Calculated properties

According to optB88-vdW, Co1 Ge2 Ir1 Mn2 [P-6m2] has a density of states within about 0.2 eV of the Fermi level of 0.706 states/eV per atom, a spin polarisation near the Fermi level of -4.58 % and a largest spin moment on one atom of 2.693 μB.

At the LDA (VWN) level, Mo7 Nb1 [Im-3m] shows a density of states within about 0.2 eV of the Fermi level of 0.578 states/eV per atom.

At the DFT (r2SCAN) level, NiAs-type chromium(II) telluride [P63/mmc] (remark: not the ground state) shows a density of states within about 0.2 eV of the Fermi level of 1.117 states/eV per atom, a mean Fermi velocity of 3.105 10⁵ m/s and a largest spin moment on one atom of 3.721 μB. As measured, CrTe (P63/mmc) has an ordered moment of 2.45 μB (NiAs type, for Cr).

According to DFT (r2SCAN), face-centered cubic cobalt metal has a density of states within about 0.2 eV of the Fermi level of 0.663 states/eV per atom, a mean Fermi velocity of 5.388 10⁵ m/s, a spin polarisation near the Fermi level of -60.96 % and a largest spin moment on one atom of 1.946 μB. Experimentally, Co (cubic close-packed (fcc), nanocrystalline, Fm-3m) has an ordered moment of 1.8 μB (film, 21.6 nm, for Co, 300 K, SQUID magnetometry).

According to WC, tungsten(VI) sulfide [Pm-3m] has a density of states within about 0.2 eV of the Fermi level of 0.633 states/eV per atom, a mean Fermi velocity of 5.444 10⁵ m/s, a shear modulus (Hill average) of 42.83 GPa, a Young's modulus (Hill average) of 112.8 GPa, an elastic constant C11 of 236.4 GPa and an elastic constant C12 of 36.10 GPa.

At the rSCAN level, Al1 Ba1 Si1 [P-6m2] shows a density of states within about 0.2 eV of the Fermi level of 0.466 states/eV per atom and a mean Fermi velocity of 4.951 10⁵ m/s.

According to DFT (r2SCAN), Co3BN3 [P4/mmm] (remark: not the ground state) has a density of states within about 0.2 eV of the Fermi level of 0.640 states/eV per atom, a spin polarisation near the Fermi level of -68.55 % and a largest spin moment on one atom of 2.185 μB.

At the DFT (LDA) level, scandium monophosphide [Fm-3m] (at 16 GPa) shows a density of states within about 0.2 eV of the Fermi level of 0.137 states/eV per atom.

At the DFT-PBEsol level, B1 Si2 Ti6 [P-62m] (+2% biaxial strain in the (0001) plane) shows a density of states within about 0.2 eV of the Fermi level of 0.641 states/eV per atom.

According to DFT-PBEsol, Cu2Co5Ni [P4/mmm] has a density of states within about 0.2 eV of the Fermi level of 1.124 states/eV per atom, a spin polarisation near the Fermi level of -71.55 % and a largest spin moment on one atom of 1.625 μB.

According to DFT-PBE, PtPd [P4/mmm] (on the lattice of FePd) has a density of states within about 0.2 eV of the Fermi level of 1.510 states/eV per atom and a mean Fermi velocity of 3.979 10⁵ m/s.

According to r²SCAN+D3(BJ), PtTe [R-3m] (-3.6% biaxial strain in the (10-10) plane, other dimensions held) has a density of states within about 0.2 eV of the Fermi level of 0.441 states/eV per atom, a mean Fermi velocity of 9.022 10⁵ m/s, an energy relative to the unstrained cell of 32.83 meV/atom and a mean in-plane stress, positive in tension of -7.148 GPa.